monoclinic Y2TaMoCSi2 in #8 by MN15-L → electronic DOS in a window of about ±0.2 eV centered on the Fermi energy 0.387 states/eV per atom
tetragonal TiMnFe2Ir2Al2 in #115, P-4m2 order with 67% unlike pairs by GGA-PBEsol → electronic DOS in a window of about ±0.4 eV centered on the Fermi energy 0.568 states/eV per atom, electron spin polarization in an energy window around EF 62.83 %, maximum site-projected spin moment 2.891 Bohr magnetons, ΔE relative to the P-4m2 ordered structure (100% unlike pairs) 43.24 meV/atom
ScNbO4 in C2/c by SCAN+rVV10 → E_f -3.46 eV per atom
triclinic ReWCr10 in #2, +3% biaxial strain in the (001) plane by HSE → volume 12.4 Å³ per atom
rhombohedral In3Al4P4As3 in #160, at 3 GPa by HSE → calculated band gap 1.26 eV
tetragonal Ba2SrHf3O9 in #123, at 3 GPa by HSE06@PBE → calculated minimum direct band gap 5.661 eV
hexagonal ZrNi7 in #187, on the lattice of NbNi7 by DFT-LDA → net magnetization 0.12 μB/atom
tetragonal Np2Rh2Zn in #127 by PBEsol+SOC → net magnetization 1.16 μB/atom
cubic KBaHgBi in #216 by TM → effective mass of electrons 0.18 m₀
orthorhombic Mo3Ru3AgAl in #25, +3% shear strain between [010] and [001] by AM05 → electronic DOS in a window of about ±0.2 eV centered on the Fermi energy 0.962 states/eV per atom
trigonal NbW3S3Se5 in #156, at 1 GPa by rev-vdW-DF2 → electronic DOS in a window of about ±0.4 eV centered on the Fermi energy 0.248 states/eV per atom
tetragonal CuAuAl2Se4 in #82, at 2 GPa by HSE → unit-cell edge length a 5.702 Å, unit-cell edge length c 11.02 Å, theoretical density 5.841 g/cm^3, ⟨dNN⟩ 2.412 Å, shortest bond length from Au to its first coordination sphere 2.580 Å, largest Au–ligand distance in the first coordination shell 2.580 Å
rhombohedral CaLa2RhO6 in #148, -1.5% biaxial strain in the (0001) plane by r²SCAN (remark: doubtful: the average over energy may be far from the value at the Fermi level itself, and can even change the other way) → electronic DOS in a window of about ±0.2 eV centered on the Fermi energy 0.493 states/eV per atom
Ti3VCo4 in P4/mmm by GGA-PBEsol → net magnetization 0.52 μB/atom
orthorhombic La2In2Ge in #63 by r²SCAN → E_f -0.76 eV per atom
TiGeO4 in I-4, on the lattice of SiGeO4 by GGA-PBEsol → polycrystalline shear modulus in the Voigt-Reuss-Hill approximation 5.00 GPa, VRH-averaged elastic modulus E 13.98 GPa, elastic stiffness coefficient c11 38.78 GPa, elastic stiffness coefficient c12 7.29 GPa, elastic stiffness coefficient c13 21.53 GPa
tetragonal SrMnBi2 in #119, at 3 GPa by GGA-PBEsol → net magnetization 0.00 μB/atom
hexagonal In5Sb3S in #193 by GGA-PBEsol → volume 25.6 Å³ per atom
tetragonal Li2MgCdSb2 in #115 by sX-LDA → effective mass of electrons 0.13 m₀
tetragonal CeAu2Si2 in #139 by SevenNet-0 (machine-learned potential) → volume 19.3 Å³ per atom [experiment: volume = 19.16 Å³/atom (diffraction)]
hexagonal Zr3MnAl3Si2 in #189 by SevenNet-l3i5 (machine-learned potential) → elastic stiffness coefficient c44 69.21 GPa, isotropic Poisson ratio (VRH) 0.323, longitudinal wave speed cL in a polycrystal 6.071 km s⁻¹, shear sound speed (polycrystalline) 3.108 km s⁻¹, Debye characteristic temperature from elastic data 404.2 K
tetragonal AuInGeS4 in #82, on the lattice of AgInGeS4 by WC → calculated band gap 0.96 eV
BiNiO3 in R-3c by WC → E_f -1.01 eV per atom
trigonal Mg2In2S3Te2 in #164 by BEEF-vdW → E_f -0.83 eV per atom